Computed values

Compound, Space group, experiment, Theory, Remark, Heat of formation [eV/atom]
Ba8Ir4Al3Ga, R3m, -, PBEsol, -, -0.4
WMoS2Te2, No. 10, -, LDA, doubtful: it includes the strain energy of another functional's geometry, -0.6
MoO3, No. 9, "MoO3 (Pnma): formation enthalpy -745.3 kJ/mol (298 K, Kubaschewski thermochemical tables)", LDA, doubtful: it includes the strain energy of another functional's geometry, -2.3
RuPdP, F-43m, -, r2SCAN, -, -0.5